First-principles data

At the GFN1-xTB (tight binding) level, CSi7 (I-42m) shows a calculated min. direct gap of 0.566 eV.
According to DFT-LDA, trigonal HfSnS₄ (P3m1, #156) ((0001) biaxial strain, ε = +1%) has a calculated min. direct gap of 1.525 eV.
According to DFT-LDA, tetragonal Fe₂ZrSi₂ (I4/mmm, #139) ((001) biaxial strain, ε = -2.4%) has a D(E) averaged from about 0.2 eV below to about 0.2 eV above EF of 0.996 states/eV per atom.
According to DFT (PBE), GaAlP2 (R3m) has a ρ of 3.157 g/cm^3, a mean nearest-neighbour distance of 2.382 Å, a lattice parameter a of 3.894 Å, a c of 19.07 Å and a ⟨d⟩ from the P site to its 4 NNs of 2.384 Å.
As measured, unstrained SiO2 (P3121) has a volume of 12.56 Å³/atom (diffraction). According to DFT (PBEsol), α-quartz SiO2 (P3121) (+1.2% biaxial strain in the (0001) plane) has a V/N of 13.2 Å^3/atom.
At the DFT (PBE) level, monoclinic Ti₄Ge₃C (Pm, #6) shows a ρ of 5.112 g/cm^3, a mean nearest-neighbour distance of 2.220 Å, a lattice parameter a of 5.883 Å, a cell parameter along the b axis of 3.650 Å, a c of 6.703 Å and a β (conventional cell) of 108.0 °.
According to DFT (PBEsol), cubic BaMgAgN (F4̄3m, #216) has a heat of formation of 0.40 eV per atom.
At the DFT (PBEsol) level, InBBi2 (R3m) shows a D(E) averaged from about 0.2 eV below to about 0.2 eV above EF of 0.502 states/eV per atom and an average Fermi velocity of 6.825 10⁵ m/s.
According to DFT-LDA, rhombohedral HfZrNi₂Sn₂ (R3m, #160) (-1% [0001] uniaxial strain) has an average transverse strain of 0.276 %.
At the r2SCAN meta-GGA level, tetragonal CuSnP₂ (I4̄2d, #122) shows a D(E) averaged from about 0.2 eV below to about 0.2 eV above EF of 0.477 states/eV per atom.
At the DFT (PBEsol) level, Pb2ZrTiO6 (I4mm) (-1% biaxial strain in the (100) plane) shows an elastic strain energy of 2.075 meV atom⁻¹ and a mean in-plane normal stress in the tension-positive convention of -2.261 GPa.
Experimentally, KNbSe2 (P63/mmc) has a volume of 22.34 Å³/atom (diffraction). At the PET-OMAD-S (machine-learned potential) level, hexagonal KNbSe₂ (P6₃/mmc, #194) shows a V/N of 22.2 Å^3/atom.
According to LDA+U, tetragonal PbFe₂SnO₆ (P4/mmm, #123) (external pressure of 1.5 GPa) has a calculated bandgap energy of 0.00 eV.
At the r²SCAN+D3(BJ)-ATM level, rhombohedral V₂Mo₂O₁₁ (R3̄m, #166) (-1% [0001] uniaxial strain) shows an electron effective mass m* of 0.69 mₑ.
At the DFT (PBEsol) level, trigonal CdZnO₂ (P3m1, #156) ((0001) biaxial strain, ε = -1.5%) shows a lattice parameter a of 3.329 Å, a c of 5.718 Å, a ρ of 6.349 g/cm^3, a mean nearest-neighbour distance of 2.010 Å, a smallest first-neighbour distance of oxygen of 1.932 Å and a d_max from O to its first coordination shell of 2.186 Å.
At the DFT (PBE) level, monoclinic AlInGa₄N₆ (Cm, #8) ([100], [010] shear strain component = +1.5%) shows a mh* (harmonic average over directions) of 0.450 mₑ, an elastic strain energy of 0.816 meV atom⁻¹ and a shearing stress of 1.435 GPa.
According to LAK, tetragonal TaTiRu₂ (P4/mmm, #123) ((100) biaxial strain, ε = -3%) has a D(E) averaged from about 0.2 eV below to about 0.2 eV above EF of 0.684 states/eV per atom.
At the PET-OMat-S (machine-learned potential) level, monoclinic AgAlTe₂ (Pm, #6) (+3% [100] uniaxial strain) shows an elastic strain energy of 2.128 meV atom⁻¹ and a uniaxial stress (+ tensile, − compressive) of 0.845 GPa.
According to SevenNet-l3i5 (machine-learned potential), tetragonal Ba₂AlSbO₆ (P4/mmm, #123) has a Hill-averaged shear modulus GH of 98.83 GPa, a VRH Young's modulus of 239.1 GPa, a stiffness matrix element C11 of 260.4 GPa, a stiffness matrix element C12 of 84.65 GPa, a stiffness matrix element C13 of 87.42 GPa and a stiffness matrix element C33 of 203.6 GPa.
At the HSE06 hybrid DFT level, a nanosheet of SnSb₂Te₄ shows an EA of 4.14 eV.
Measurements on Re (P63/mmc) find a melting point of 3180 °C (approximate). According to r2SCAN meta-GGA, hcp Re (P6₃/mmc, #194) has a D(E) averaged from about 0.2 eV below to about 0.2 eV above EF of 0.802 states/eV per atom, an average Fermi velocity of 5.713 10⁵ m/s and a melting point of 2731 K.
According to DFT (PBEsol), rhombohedral Al₂AsSb (R3m, #160) (remark: without LO-TO splitting) has an ω_max(Γ) of 356 cm^-1.
At the DFT-LDA level, Ge5SiN8 (I-4) shows a calculated bandgap energy of 2.48 eV.
According to DFT (PBE), orthorhombic K₂CuAs (Cmcm, #63) has a V/N of 28.8 Å^3/atom.